Calculated properties

IrTa3W2CN3 (space group Pmm2) by PBEsol -> bulk modulus B 363 GPa
Tc3C2 (space group Cmcm, no. 63) by r2SCAN -> bulk modulus B 288 GPa
TiSr2GeO6 (space group P4/mmm, no. 123) by r2SCAN -> bulk modulus B 191 GPa
Ni2Co2Fe (space group P-4m2, no. 115) by r2SCAN -> bulk modulus B 210 GPa
Lu2Ni2In (space group Cmmm) by r2SCAN -> bulk modulus B 92 GPa
beta-CdO2H2 by r2SCAN+D4 -> bulk modulus B 53 GPa; vs measured: bulk modulus 37.6 GPa (powder, 300 K, X-ray diffraction in a diamond anvil cell)
AlNaO2 (space group Pna2_1, no. 33) by r2SCAN -> bulk modulus B 88 GPa
KLiTa2W16Se6S30 (space group P-3m1) by r2SCAN+rVV10 -> bulk modulus B 42 GPa
Lu8Ge3RuO20 (space group P1, no. 1) by r2SCAN -> bulk modulus B 111 GPa
AuTi2N (space group P4/nmm, no. 129) by r2SCAN -> bulk modulus B 178 GPa
Al2BiPbO5F (space group P4/m, no. 83) by r2SCAN -> bulk modulus B 62 GPa
Cu3Pd12Sb4 (space group I-43d, no. 220) by r2SCAN -> bulk modulus B 155 GPa